First-principles data

According to HSE, a (001)-oriented surface of Si-III (H-passivated thin film, t = 10.0 Å) has a computed electronic band gap of 0.9 eV. Experiment gives bulk Si (Ia-3) a band gap of 0.03 eV (far-infrared transmission).
According to GGA-PBEsol, a (010)-oriented surface of monoclinic Hf₂TiMoC₄ in No. 12 (t_film = 4.7 Å) has a computed electronic band gap of 0.0 eV.